First-principles data

rocksalt titanium(III) nitride, under biaxial strain of -0.75% in the (110) plane | GFN1-xTB (tight binding) | lowest optical phonon at the zone centre (negative if imaginary): 283.6 cm⁻¹
trigonal Zn6S2Se3Te in P3m1, trigonal, strained +1.5% in shear between [0001] and [1-100] | DFT-PBEsol | mean distance to the nearest neighbour: 2.393 Å | shortest distance from Zn to its first shell of neighbours: 2.303 Å | longest distance from Zn to its first shell of neighbours: 2.616 Å
tetragonal Hf2SnSiO8 in I-4m2, tetragonal, under biaxial strain of +4.5% in the (100) plane | r²SCAN+D3(BJ)-ATM | volume: 13 Å³/atom
rhombohedral LaAu3Al7 in R-3c, rhombohedral | MACE-MPA-0 (machine-learned potential) | energy of formation: -0.5 eV/atom
ZrSiO4 in R-3m | MACE-MPA-0 (machine-learned potential) | energy of formation: -2.6 eV/atom; vs measured: ZrSiO4 (zircon, I41/amd): formation enthalpy -2033.4 kJ/mol (298 K)
cubic TiV4Mo in F-43m, cubic | DFT-PBE | density of states within about 0.2 eV of the Fermi level: 1.347 states/eV per atom
alpha-manganous sulfide | DFT-PBE (remark: not the ground state) | density: 4.386 g/cm³ | mean distance to the nearest neighbour: 2.544 Å | lattice constant a: 5.089 Å | mean distance from the Mn site to its 6 nearest neighbours: 2.544 Å; vs measured: density 3.99 g/cm³ (α, pycnometry), a = 5.224 Å (NaCl type)
trigonal CSi7 in P3m1, trigonal | DFT (r2SCAN) | density: 2.456 g/cm³ | mean distance to the nearest neighbour: 2.181 Å | lattice constant a: 3.661 Å | lattice constant c: 12.15 Å | mean distance from the C site to its 4 nearest neighbours: 2.119 Å
PbSi5C2Ge4 in Cm | DFT (r2SCAN) | density of states within about 0.4 eV of the Fermi level: 0.049 states/eV per atom
tetragonal TaVO5 in I4mm, tetragonal | DFT-PBEsol | energy of formation: -2.4 eV/atom
Au2SrSnO4 in P-3m1, +1.2% biaxial strain in the (10-10) plane | DFT (LDA) (remark: doubtful: the average over energy may be far from the value at the Fermi level itself, and can even change the other way) | density of states within about 0.2 eV of the Fermi level: 0.684 states/eV per atom
ZrSe2 (zirconium(IV) selenide), nanosheet | hybrid DFT (HSE06) | electron affinity: 5.0 eV
tetragonal BaSr2Hf3O9 in P4/mmm, tetragonal | MACE-MPA-0 (machine-learned potential) | elastic constant C44: 85.12 GPa | Poisson's ratio (Hill average): 0.249 | longitudinal speed of sound in a polycrystal: 6.199 km/s | transverse speed of sound in a polycrystal: 3.586 km/s | elastic Debye temperature: 486.9 K
PX-phase lead(II) titanate, +1% uniaxial strain parallel to [110] | DFT-PBE | volume: 15 Å³/atom; vs measured: unstrained PbTiO3 (I4/m): volume 14.65 Å³/atom (293 K, diffraction)
sarcopside-type Ni3P2O8 | hybrid DFT (HSE06) | net moment: 0.5 μB/atom
CoNi2Al2 in Imm2 | MACE-MPA-0 (machine-learned potential) | volume: 12 Å³/atom